Calculated properties

PET-OMat-S (machine-learned potential) predicts that trigonal Cd2SnS2Se (P3m1) has a volume of 23.2 Å³/atom.

r2SCAN gives cubic ordered BaTe0.25Se0.75 (Im-3m) a volume of 33.3 Å³/atom.

rev-vdW-DF2 predicts that Bi8Te9S3 (Pm) has a volume of 33.2 Å³/atom.

PET-MAD-S 1.6+D3(BJ) (machine-learned potential) predicts that rhombohedral ZnAlPS (R3m) has a volume of 19.7 Å³/atom.

HSE06 predicts that rhombohedral ScAgTe2 (R3m) has a volume of 29.3 Å³/atom.

r2SCAN predicts that SrZn2 (P63/mmc) has a volume of 22.2 Å³/atom. Experiment gives SrZn2 (Imma) a volume of 24.28 Å³/atom (diffraction).

PBEsol gives tetragonal HfV2Ga4 (I4/mmm) a volume of 14.9 Å³/atom.

PBEsol gives tetragonal La2Cr2CSi2 (I4/mmm) a volume of 17.8 Å³/atom.

HISS predicts that monoclinic Ti3SiGe5 (C2) has a volume of 15.1 Å³/atom.

MEAM (force field) gives tetragonal V2Pd3 (I4/mmm) a volume of 14.4 Å³/atom.

MACE-MPA-0 (machine-learned potential) gives tetragonal MgHg2MnTe4 (P-4m2) a volume of 35.4 Å³/atom.

PBEsol gives tetragonal ordered Hg0.4Zn0.6Te (I-4m2) a volume of 30.5 Å³/atom.

r2SCAN predicts that orthorhombic Co6Ga5Ge (Cmmm) (remark: doubtful) has a volume of 11.6 Å³/atom.

PBEsol predicts that Ti2MoPd (Fm-3m) has a volume of 15.0 Å³/atom.

CHGNet 0.3.0 (machine-learned potential) gives tetragonal ReCr2O6 (P42/mnm) a volume of 10.8 Å³/atom. Experiment gives it a volume of 10.22 Å³/atom (diffraction).

optB88-vdW predicts that orthorhombic BaAu3In3 (Pmmn) has a volume of 25.3 Å³/atom.